Task: estimate the DFT-LDA result for UCr$_2$ intermetallic in Fd$\bar{3}$m, no. 227.
Answer: V/N 13.9 A^3/atom

Q: What does PET-MAD-S 1.6 (machine-learned potential) give for ordered Ba$_{0.75}$Ca$_{0.25}$Te$_{0.5}$Se$_{0.5}$ in Imm2, no. 44?
A: The ΔH$_f$ is -2.20 eV atom⁻¹.

Task: estimate the SevenNet-l3i5 (machine-learned potential) result for CoRu2Sb in Fm-3m (+3% biaxial strain in the (111) plane, other dimensions held).
Answer: total energy per atom referenced to zero strain 38.32 meV atom⁻¹ and average in-plane stress (σ$_{xx}$ + σ$_{yy}$)/2 (tensile > 0) 12.73 GPa

Q: What does PET-OMat-S (machine-learned potential) give for YLuAu$_6$ intermetallic in Pmm2, no. 25 ([001] axis strained uniaxially by +0.75%)?
A: The total energy per atom referenced to zero strain is 0.366 meV atom⁻¹ and the uniaxial stress (tension positive) is 0.785 GPa.

Task: estimate the HSE06 hybrid DFT result for the cesium beryllium arsenide CsBe$_4$As$_3$ in P4/mmm, no. 123 ([001] axis strained uniaxially by -1.5%).
Answer: V/N 18.5 A^3/atom

Task: estimate the GGA-PBEsol result for La$_4$GeAsTe$_2$ in P2/m, no. 10.
Answer: ΔH$_f$ -1.46 eV atom⁻¹

Experimentally, ZrN (Fm-3m) has a shear modulus of 159 GPa (NaCl type), a Young's modulus of 500 GPa (cubic), a C11 of 471 GPa (295 K, neutron scattering) and a C12 of 88 GPa (295 K, neutron scattering).
Q: What does HSE06 hybrid DFT give for rock-salt ZrN?
A: The density of states N(E) averaged over approximately E$_F$ ± 0.2 eV is 0.281 states/eV per atom, the average band velocity magnitude at E$_F$ is 11.90 10⁵ m/s, the Hill shear modulus is 164.0 GPa, the Hill Young's modulus E$_H$ is 410.5 GPa, the elastic tensor component C$_{11}$ is 578.1 GPa and the elastic tensor component C$_{12}$ is 123.2 GPa.

Task: estimate the GGA-PBEsol result for Ti$_3$VMo$_4$Pd$_4$ intermetallic in Amm2, no. 38.
Answer: density of states N(E) averaged over approximately E$_F$ ± 0.4 eV 0.683 states/eV per atom and configurational energy (I4mm ordering taken as zero) -0.048 meV atom⁻¹

Q: What does PBEsol+D3(BJ) give for bcc Ar (remark: doubtful)?
A: The directional harmonic mean hole mass ⟨1/m$_h$*⟩⁻¹ is 2.779 mₑ.

Task: estimate the BEEF-vdW result for NbMoAgAl5 in Pmm2.
Answer: ΔH$_f$ -0.25 eV atom⁻¹

Task: estimate the DFT-LDA result for AgPbSeF in P4/nmm.
Answer: directional harmonic mean hole mass ⟨1/m$_h$*⟩⁻¹ 0.508 mₑ

Task: estimate the HSE06 hybrid DFT result for In4Al2PAs5 in P3m1.
Answer: ΔH$_f$ -0.43 eV atom⁻¹

Q: What does r2SCAN meta-GGA give for the palladium sulfide PdS$_2$ in Pnnm, no. 58 ((100) biaxial strain, ε$_∥$ = +3.6%, ε$_⊥$ = 0)?
A: The density of states N(E) averaged over approximately E$_F$ ± 0.2 eV is 0.552 states/eV per atom and the average in-plane stress (σ$_{xx}$ + σ$_{yy}$)/2 (tensile > 0) is 6.575 GPa.

Task: estimate the optPBE-vdW result for Pd3Co2AgIn2 in R3m.
Answer: density of states N(E) averaged over approximately E$_F$ ± 0.2 eV 1.222 states/eV per atom, spin polarisation near the Fermi level -70.32 % and largest on-site spin moment 1.677 μ_B

Q: What does r²SCAN+rVV10 give for the molybdenum vanadium selenide Mo$_2$VSe$_6$ in C2/m, no. 12?
A: The V/N is 21.2 A^3/atom.

Task: estimate the HSE06 hybrid DFT result for Nb$_2$Mg intermetallic in I4/mmm, no. 139.
Answer: V/N 19.0 A^3/atom

Q: What does GGA-PBEsol give for Cr$_6$CoRh intermetallic in P$\bar{4}$m2, no. 115?
A: The ΔH$_f$ is 0.05 eV atom⁻¹.

Q: What does HSE06 hybrid DFT give for Ti$_4$RuPd intermetallic in P4/mmm, no. 123?
A: The calculated VBM–CBM gap is 0.00 eV.

Q: What does N12-SX give for Ag$_7$Tl intermetallic in Fm$\bar{3}$m, no. 225 (remark: doubtful: the k-mesh, or the interpolation on it, may be too coarse)?
A: The density of states N(E) averaged over approximately E$_F$ ± 0.2 eV is 0.135 states/eV per atom.

Task: estimate the PET-MAD-S 1.6 (machine-learned potential) result for CsAgPtF6 in P312.
Answer: V/N 21.4 A^3/atom

Q: What does mBEEF give for MgSnBi2 in I-42d, no. 122?
A: The V/N is 37.6 A^3/atom.

Task: estimate the HSE06 hybrid DFT result for ZrAuPO$_5$ in C2/c, no. 15 (at the lattice parameters of AgZrPO$_5$).
Answer: calculated VBM–CBM gap 3.54 eV

Task: estimate the r2SCAN meta-GGA result for Pt3AgCu2Al2 in Pmmm.
Answer: density of states N(E) averaged over approximately E$_F$ ± 0.2 eV 0.227 states/eV per atom, Hill shear modulus 75.80 GPa, Hill Young's modulus E$_H$ 200.5 GPa, Voigt-Reuss-Hill Poisson ratio ν$_{VRH}$ 0.323, polycrystalline P-wave velocity 4.735 km s⁻¹ and transverse wave speed c$_T$ in a polycrystalline solid 2.423 km s⁻¹

Task: estimate the EV93 result for FePd4Ni4 in C2/m.
Answer: density of states N(E) averaged over approximately E$_F$ ± 0.2 eV 1.092 states/eV per atom, spin polarisation near the Fermi level -75.44 % and largest on-site spin moment 3.155 μ_B

Q: What does HSE06 hybrid DFT give for the strontium cobalt copper phosphide Sr$_2$CoCuP$_2$ in P$\bar{6}$m2, no. 187?
A: The ΔH$_f$ is -0.64 eV atom⁻¹.

Task: estimate the rev-vdW-DF2 result for Sn$_3$Ti$_2$S$_4$Se$_6$ in P3m1, no. 156 (at the lattice parameters of Hf$_2$Sn$_3$S$_4$Se$_6$) (remark: doubtful: the gap is so narrow that the bands may be crossed or inverted).
Answer: calculated lowest direct bandgap 0.041 eV

Task: estimate the r2SCAN meta-GGA result for CaGeTe$_2$ in P4/mmm, no. 123.
Answer: ΔH$_f$ -0.90 eV atom⁻¹

Q: What does MACE-MPA-0 (machine-learned potential) give for In$_3$Se$_2$S in Immm, no. 71?
A: The V/N is 25.3 A^3/atom.

Q: What does HSE06 hybrid DFT give for MgSO in Imm2?
A: The V/N is 14.6 A^3/atom.

Task: estimate the MACE-MPA-0 (machine-learned potential) result for CO$_2$ in Fm$\bar{3}$m, no. 225 (pressurized to 6 GPa) (remark: doubtful: it includes the strain energy of another functional's geometry).
Answer: relative enthalpy ΔH vs. the Cmce polymorph 2770 meV atom⁻¹

Task: estimate the GGA-PBEsol result for ScTiCu$_4$ intermetallic in P4/mmm, no. 123.
Answer: density of states N(E) averaged over approximately E$_F$ ± 0.2 eV 0.450 states/eV per atom, spin polarisation near the Fermi level 13.66 % and largest on-site spin moment 0.192 μ_B

Task: estimate the EAM (force field) result for TaCu$_2$Al intermetallic in P6$_3$/mmc, no. 194.
Answer: V/N 14.9 A^3/atom